Computed values

We ran PBEsol, from the optical spectrum on Ta2Ru (space group I4/mmm) (wavelength: 633, thickness: 10) and found that its free-carrier plasma frequency ω_p is 5.75 eV.

We ran r2SCAN on tetragonal ScTaGe (space group P4/nmm) and found that its magnetization M is 0.19 μB/atom.

We ran r2SCAN+rVV10 on the monoclinic Sr7W4O19 (001) surface (space group C2/m) and found that its surface energy per unit area is 0.95 J/m^2.

We ran r2SCAN on orthorhombic BaGd2Se4 (space group Pnma) (remark: the magnetic order is undecided) and found that its magnetization M is 0.00 μB/atom.

We ran Meep, on r2SCAN+U with the gap of HSE06 on pyrochlore Lu2Mn2O7 and found that its WGP ER (λ = 193 nm) is 22.0 dB and its wire-grid polarizer transmittance at 193 nm is 29 %.

We ran HSE06 on HfSiO4 (space group I41/amd) and found that its a-axis lattice thermal conductivity at 300 K (BTE, HSE06) is 18.85 W m⁻¹ K⁻¹, its HSE06 phonon thermal conductivity in the b direction at 300 K from Boltzmann transport theory is 18.85 W m⁻¹ K⁻¹, its c-axis lattice thermal conductivity at 300 K from the Boltzmann transport equation with HSE06 is 22.22 W m⁻¹ K⁻¹, its phonon mean free path at which the normalized cumulative κ_L reaches 0.5 (BTE with HSE06, T = 300 K) is 82.6 nm, its average isotopically pure lattice thermal conductivity at 300 K (BTE, HSE06) is 20.11 W m⁻¹ K⁻¹ and its four-phonon scattering rate normalized to the total rate for heat-carrying phonons at 300 K (BTE at the HSE06 level) is 3.2 %. Experiment gives it a thermal conductivity of 11 W/(m K) (polycrystal, 295 K).

When TmCoC (space group P42/mmc) is calculated with r2SCAN+rVV10 (remark: 4f moments left out), the largest atom-resolved magnetic moment is 1.29 μ_B, the μ_0M_s is 0.00 T, the absolute value of the spin polarization at E_F is 0.00 % and the ferromagnetic stabilization energy relative to the lowest competing magnetic order is -56 meV per magnetic atom.

When zincblende MgS is calculated with r2SCAN+rVV10, the max. k_t² is 2.5 %, the largest d_33 over all crystal orientations is 6.0 pC/N, the highest longitudinal piezoelectric stress constant is 0.38 C m⁻², the largest transverse piezoelectric stress coefficient e31,f of a film clamped in plane is 0.34 C m⁻², the largest g_33 over all crystal orientations is 102.9 mV m/N and the highest thin-film figure of merit for energy harvesting (e31,f²/ε) is 2.0 GPa.

We ran Boltzmann equation in r2SCAN on orthorhombic BaTi4O9 (space group Pmmn) and found that its wave-like tunneling fraction of the lattice thermal conductivity at 300 K from the Boltzmann transport equation with r2SCAN is 29.36 %, its κ_L,max/κ_L,min (r2SCAN, 300 K) is 2.17, its κ_lat along the lowest-conductivity axis (T = 300 K, r²SCAN) is 1.62 W m⁻¹ K⁻¹, its mean relative phonon linewidth at 300 K (r2SCAN) is 4.2 % and its average lattice thermal conductivity at 300 K from the Boltzmann transport equation with r2SCAN is 2.36 W m⁻¹ K⁻¹. When it is measured, the thermal conductivity is 0.02 W/(cm K) (ceramic, 298 K).

When orthorhombic Ca3Rh2Bi3 (space group Cmcm) is calculated with PBEsol, the calculated bandgap is 0.00 eV.

When monoclinic Cu2CdSiSe3S (space group Cm) is calculated with AMSET without the carriers' screening of phonons (r2SCAN's bands fitted to HSE06's, with spin-orbit coupling), the n-type Seebeck coefficient S (10¹⁹ cm⁻³, 900 K, AMSET) is -230 uV/K, the Fröhlich scattering rate for electrons in the pristine material at 900 K is 103.0 per ps and the relative contribution of polar optical phonons to electron scattering in the pure crystal at 900 K is 92 %.

When Sr4Ag3Zn (space group Pmm2) is calculated with r2SCAN, the modulus of rigidity is 13 GPa and the modulus of elasticity is 35 GPa.

We ran r2SCAN on the tetragonal SrNi2Sb2 (116) surface (space group I4/mmm) (without spin polarization) and found that its surface energy per unit area is 0.66 J/m^2.

We ran HSE06 on rhombohedral SrAl2S4 (space group R-3m) and found that its calculated E_g^dir is 2.48 eV and its bandgap calculated with spin–orbit coupling (SOC) is 2.44 eV.

We ran r2SCAN on AcNiZn2 (space group Cmcm) and found that its volume per atom is 20.0 Å³ per atom.

We ran r2SCAN on scheelite-type NaTcO4 (space group I41/a) and found that its calculated E_g^dir is 3.18 eV.

We ran AMSET without the carriers' screening of phonons (r2SCAN's bands fitted to HSE06's, with spin-orbit coupling) on orthorhombic MgCd2Se3 (space group Cmc21) (temperature: 600, bands: hse06, carriers: electrons, doping: 19) and found that its n-type carrier mobility at 600 K computed with AMSET is 90 cm² V⁻¹ s⁻¹, its AMSET electron mobility along the second-best axis at 600 K is 92 cm² V⁻¹ s⁻¹, its relative contribution of polar optical phonons to electron scattering in the pure crystal at 600 K is 96 %, its Fröhlich scattering rate for electrons in the pristine material at 600 K is 107.7 per ps, its electron mobility at n = 10¹⁹ cm⁻³ and 600 K (AMSET) is 71 cm² V⁻¹ s⁻¹ and its electron conductivity σ_n at 600 K (10¹⁹ electrons/cm³, AMSET) is 113 S/cm.

We ran HSE06, on the structure from r2SCAN, of the electrons alone, at long wavelengths on monoclinic CrP2O7 (space group P21) and found that its optical anisotropy Δn is 0.249 and its n is 1.901.

When rhombohedral ZnInAsSe (space group R3m) is calculated with G0W0 from r2SCAN, the calculated E_g (G0W0, target gap for shifting the spectrum) is 1.16 eV and the calculated G₀W₀ quasiparticle band gap is 1.16 eV.

When Sr8Bi4OF2 (space group I4/mmm) is calculated with HSE06, the calculated E_g^dir is 1.46 eV.

We ran phonons alone in PBEsol, at 300 K on hexagonal Sc2NS (space group P63/mmc) and found that its electron mean free path λ (300 K) is 7.4 nm.

When the tetragonal Ti5MnSb2 (110) surface (space group I4/mcm) is calculated with r2SCAN, the electron work function is 4.10 eV.

When rhombohedral ZnMnTi2O6 (space group R3) is calculated with Boltzmann equation in r2SCAN (remark: without scattering by spins), the κ_L,max/κ_L,min (r2SCAN, 300 K) is 1.21, the κ_lat along the lowest-conductivity axis (T = 300 K, r²SCAN) is 5.18 W m⁻¹ K⁻¹ and the average lattice thermal conductivity at 300 K from the Boltzmann transport equation with r2SCAN is 5.89 W m⁻¹ K⁻¹.

We ran r2SCAN on monoclinic Cu2Al2Te3Se (space group C2) and found that its lattice contribution to the thermal conductivity at 300 K, maximized over direction (Boltzmann equation, r2SCAN functional) is 8.12 W m⁻¹ K⁻¹.

When rhombohedral MnCo2Ga4 (space group R-3m) is calculated with PBEsol, the phonon-limited resistivity along the most conductive direction at 300 K is 11.28 μΩ-cm, the magnitude of the mean spin polarization P of the phonon-limited conductivity is 0.00 % and the phonon-limited current spin polarization P, maximized over direction is 0.00 %.

We ran r2SCAN, from the optical spectrum on oP10-FeB4 and found that its free-carrier plasma frequency ω_p is 2.99 eV.

We ran r2SCAN+rVV10 on triclinic BiZrO4 (space group P-1) and found that its volume per atom is 13.0 Å³ per atom.

We ran r2SCAN+rVV10 on MgMo3S4 (space group P-1) and found that its crystal density is 5.22 g/cm^3, its E_hull (compound itself excluded from the hull) is -9 meV/atom and its E_coh is 5.01 eV per atom.

When the orthorhombic SrAg4Ge2 (151) surface (space group Cmmm) is calculated with r2SCAN, the electron work function is 3.71 eV.

When B1 HfN is calculated with linear response in r2SCAN, the λ_ep is 0.96.

We ran r2SCAN on orthorhombic As4Se3 (space group Pnma) and found that its phonon frequency ω of the strongest Raman-active mode with ω > 50 cm⁻¹ is 239 1/cm, its dS/dΩ of the strongest Raman line with ω > 50 cm⁻¹ is 3920.2 10⁻⁹ per cm and steradian, its combined scattering efficiency of all Raman peaks above 50 cm⁻¹ (longitudinal optical phonons omitted) is 10725.3 10⁻⁹ per cm and steradian, its area fraction of the strongest peak in the Raman spectrum is 37 % and its highest Γ-point phonon frequency without LO–TO splitting is 277 1/cm.

When orthorhombic SrPd5As3 (space group Cmcm) is calculated with r2SCAN, the volume per atom is 18.5 Å³ per atom.